Calculated properties

When nickel diselenide (NiSe<sub>2</sub>) [Pa-3] (+3% biaxial strain in the (111) plane) is calculated with PET-OMat-S (machine-learned potential), the volume per atom is 18.1 Å³ per atom. Experimentally, unstrained NiSe2 (Pa-3) has a volume of 17.65 Å³/atom (diffraction).
When Ta4AlTe4Se4 [F-43m] is calculated with MACE-MPA-0 (machine-learned potential), the isotropic shear modulus μ (Hill approximation) is 28.05 GPa, the modulus of elasticity (Hill average) is 73.27 GPa, the C<sub>11</sub> is 97.07 GPa, the C<sub>12</sub> is 45.99 GPa, the C<sub>44</sub> is 29.85 GPa and the Poisson's ratio (Voigt–Reuss–Hill average) is 0.306.
When L10 PtZn [P4/mmm] is calculated with PET-OMat-S (machine-learned potential), the isotropic shear modulus μ (Hill approximation) is 63.39 GPa, the modulus of elasticity (Hill average) is 169.3 GPa, the C<sub>11</sub> is 279.4 GPa, the C<sub>12</sub> is 100.4 GPa, the C<sub>13</sub> is 145.2 GPa and the C<sub>33</sub> is 205.7 GPa.
We ran PBEsol on Ti<sub>2</sub>MoN<sub>3</sub> [I4/mmm] and found that its unit cell dimension a is 2.993 Å, its lattice parameter c is 12.70 Å, its mass density is 6.825 g/cm³ and its average nearest-neighbor distance is 2.099 Å.
We ran PBE on MgCo<sub>6</sub>Ga<sub>6</sub> [P6/mmm] and found that its net magnetization is 0.24 μ_B/atom.
When fcc Ir [Fm-3m] is calculated with PW91, the DOS near E<sub>F</sub> (about ±0.2 eV) is 0.964 states/eV per atom and the average v<sub>F</sub> is 7.590 10⁵ m/s.
We ran PBE on Mg<sub>2</sub>ZnO<sub>3</sub> [Immm] (-1.6% biaxial strain in the (010) plane) and found that its calculated E<sub>g</sub> (direct) is 3.697 eV.
When Na<sub>3</sub>AgH<sub>4</sub>O<sub>4</sub> [Cm] is calculated with HSE06@PBE, the calculated energy gap is 2.78 eV.
We ran Stillinger-Weber (force field) on Cd2Zn3Se4Te [Imm2] (-3% biaxial strain in the (001) plane) and found that its energy relative to the unstrained structure is 15.33 meV per atom and its average in-plane normal stress (+ tensile, − compressive) is -3.241 GPa.
When ordered Hf<sub>2</sub>Al<sub>0.5</sub>Ga<sub>0.5</sub> [P4/nbm] is calculated with PET-MAD-S 1.6 (machine-learned potential), the formation energy from the elements is -0.40 eV atom⁻¹.
We ran PBEsol on ordered PbS<sub>0.5</sub>Se<sub>0.5</sub> [R-3m] and found that its wavenumber of the lowest-lying optical phonon at the Brillouin zone centre (negative if imaginary) is 53.71 cm-1.
When CdZn<sub>3</sub>S<sub>2</sub>Te<sub>2</sub> [P-4m2] is calculated with HSE06@PBE, the calculated E<sub>g</sub> (direct) is 1.583 eV.
We ran PBE on InGaN2 [P3m1] and found that its reciprocal of the direction-averaged inverse hole effective mass is 0.199 m_e.
We ran PBEsol on wurtzite magnesium selenide and found that its ΔE relative to the B1 phase is 43.83 meV per atom.
We ran PET-OMAD-S (machine-learned potential) on Zr3N [R-3c] (-1.5% biaxial strain in the (0001) plane) and found that its volume per atom is 17.2 Å³ per atom.
When Ni2Co3TbGe [#194] is calculated with PBE, the formation energy from the elements is -0.28 eV atom⁻¹.